Simulation summary

Task: estimate the r2SCAN result for Ti2HfMoC4 (C2/m) (+2.4% uniaxial strain along [010]).
Answer: atomic volume 10.9 Å3/atom

In experiments on PbI2 (R-3m), the volume is 41.84 Å³/atom (diffraction).
Q: What does PBE give for PbI2 (P42/mnm)?
A: The atomic volume is 48.0 Å3/atom.

Q: What does PET-OMat-S (machine-learned potential) give for ordered NiSi$_{0.75}$Ge$_{0.25}$ (Pm)?
A: The atomic volume is 12.5 Å3/atom.

Task: estimate the PBE result for ordered In<sub>0.5</sub>Ga<sub>0.5</sub>AlO<sub>3</sub> (R3) (+3% uniaxial strain along [1-100]).
Answer: atomic volume 10.2 Å3/atom